rhombohedral AlBiO₃ (R3c, rhombohedral), 2.5 GPa, relaxed from the P1 structure
functional: PET-OMAD-S (machine-learned potential)
enthalpy relative to the R3c phase: 0.000 meV/atom

Hg₃AuO₂ (Pmma, orthorhombic), in the unit cell of TlHg₃O₂
functional: PBE+D3(BJ)
electronic density of states near the Fermi level (within about 0.4 eV): 0.427 states/eV per atom

corundum-type Ti2O3 (R-3c), -0.5% uniaxial strain along [11-20]
functional: PET-OMat-S (machine-learned potential)
volume per atom: 10.6 Å³ per atom
experiment: unstrained Ti2O3 (R-3c): volume 10.44 Å³/atom (diffraction)

Cu₂AsF (P4̄m2, tetragonal)
functional: vdW-DF-cx
electronic density of states near the Fermi level (within about 0.2 eV): 0.242 states/eV per atom
mean magnitude of the group velocity on the Fermi surface: 6.858 10⁵ m/s
elastic constant C11: 78.55 GPa
elastic constant C12: 47.86 GPa
elastic constant C13: 83.26 GPa
elastic constant C33: 200.6 GPa

Sn₂GeSi (P4̄m2, tetragonal)
functional: GGA-PBEsol
bulk modulus: 56 GPa

PdNa₂C₂ (P3̄m1, trigonal)
functional: GGA-PBEsol
volume per atom: 17.9 Å³ per atom

ZnHgSSe (R3m, rhombohedral), under biaxial strain of +2% in the (0001) plane
functional: GGA-PBE
a-axis lattice constant: 4.188 Å
c lattice constant: 20.34 Å
volumetric mass density: 6.079 g/cm³
average nearest-neighbour interatomic distance: 2.501 Å
min. Se–1NN distance: 2.469 Å
longest Se bond length in the first coordination shell: 2.664 Å

fergusonite TaLuO₄ (C2/c, monoclinic)
functional: MS2
remark: doubtful: it includes the strain energy of another functional's geometry
ΔE relative to P2/c: 0.67 meV/atom

Au₅HCl₄ (I4/mmm, tetragonal)
functional: r2SCAN+D3(BJ)
a-axis lattice constant: 10.88 Å
c lattice constant: 3.990 Å
volumetric mass density: 7.927 g/cm³
average nearest-neighbour interatomic distance: 2.188 Å
min. Cl–1NN distance: 2.439 Å
longest Cl bond length in the first coordination shell: 2.439 Å

AlCo (Cm, monoclinic), under biaxial strain of -1% in the (010) plane
functional: SevenNet-0 (machine-learned potential)
remark: doubtful: it relaxed to a cell whose proportions differ from the given one's by over 8%
volume per atom: 12.1 Å³ per atom

CoCu (Imma)
functional: MEAM (force field)
polycrystalline transverse sound velocity: 2.846 km s⁻¹
Debye temperature ΘD from the average sound velocity: 419.1 K

zincblende SiGe (F4̄3m, cubic)
functional: GGA-PBE
volumetric mass density: 3.811 g/cm³
average nearest-neighbour interatomic distance: 2.425 Å
a-axis lattice constant: 5.599 Å
shortest Si nearest-neighbor distance: 2.425 Å

AlAgPtCo (F4̄3m, cubic)
functional: r²SCAN
remark: doubtful
formation energy from the elements: -0.24 eV/atom

AlScY₂O₆ (P4/mmm, tetragonal), in the unit cell of La₂ScAlO₆
functional: r²SCAN
average nearest-neighbour interatomic distance: 2.070 Å
mean bond length between the Y site and its 12 nearest neighbours: 2.775 Å

In (P6₃/mmc, hexagonal)
functional: PBE+D3
electronic density of states near the Fermi level (within about 0.2 eV): 0.486 states/eV per atom
mean magnitude of the group velocity on the Fermi surface: 11.18 10⁵ m/s

CdCl₂ (R3̄m, rhombohedral), under biaxial strain of +3% in the (0001) plane
functional: PET-OMat-S+D3(BJ) (machine-learned potential)
volume per atom: 25.9 Å³ per atom
experiment: unstrained CdCl2 (R-3m): volume 24.94 Å³/atom (diffraction)

CrHfN₂ (P6̄m2, hexagonal)
functional: GGA-PBE
mean magnitude of the group velocity on the Fermi surface: 1.640 10⁵ m/s

MoHfTi₂C₄ (P2/m, monoclinic)
functional: PET-OMat-S (machine-learned potential)
volume per atom: 10.7 Å³ per atom

YCuCs₂Br₆ (Fm3̄m, cubic)
functional: MACE-MPA-0 (machine-learned potential)
volume per atom: 34.4 Å³ per atom

Sn₄SSeTe₂ (Pm, monoclinic), under biaxial strain of -0.8% in the (001) plane
functional: r²SCAN
remark: doubtful
longest Te bond length in the first coordination shell: 3.572 Å

VLiCs₂S₄ (Fddd, orthorhombic)
functional: PET-OMat-S (machine-learned potential)
formation energy from the elements: -1.24 eV/atom

In₄Cu₃Au (P3m1, trigonal)
functional: GGA-PBEsol
a-axis lattice constant: 3.220 Å
c lattice constant: 16.51 Å
volumetric mass density: 9.490 g/cm³
average nearest-neighbour interatomic distance: 2.662 Å

2H-WSe2 (P63/mmc), -0.75% biaxial strain in the (0001) plane
functional: PET-MAD-S 1.6+D3(BJ) (machine-learned potential)
volume per atom: 20.6 Å³ per atom
experiment: unstrained WSe2 (P63/mmc): volume 20.15 Å³/atom (diffraction)

Co₃Pt₃Fe₂ (Cmmm, orthorhombic), at 20 gigapascals
functional: MACE-MPA-0 (machine-learned potential)
volume per atom: 12.3 Å³ per atom

C₃Si₅ (Cm, monoclinic)
functional: GGA-PBEsol
volume per atom: 13.4 Å³ per atom

Nb₂TaNa₃O₉ (Cm, monoclinic)
functional: SevenNet-0 (machine-learned potential)
remark: doubtful; without LO-TO splitting
highest Γ-point phonon frequency: 884 cm-1

SnPt₂Si (Pmn2₁, orthorhombic), under biaxial strain of +2% in the (001) plane
functional: GGA-PBEsol
calculated band gap Eg: 0.00 eV

B1 YbTe, in the unit cell of EuTe
functional: HSE
remark: 4f levels left out
calculated minimum direct energy gap: 3.321 eV

B₄N₃P (Pmm2, orthorhombic)
functional: GFN1-xTB (tight binding)
remark: doubtful
hole effective mass (harmonic mean over directions): 0.534 m_e

Ni₂IrCoSi₄ (Pm, monoclinic)
functional: GGA-PBE
formation energy from the elements: -0.56 eV/atom

PbFCl-type SrFBr, -2% [110] uniaxial strain
functional: r²SCAN
volume per atom: 22.1 Å³ per atom

Ti₂PbBaO₆ (P4/mmm, tetragonal), under biaxial strain of -2.25% in the (001) plane
functional: GGA-PBEsol
perpendicular strain ε⊥ along the (001) normal: 1.812 %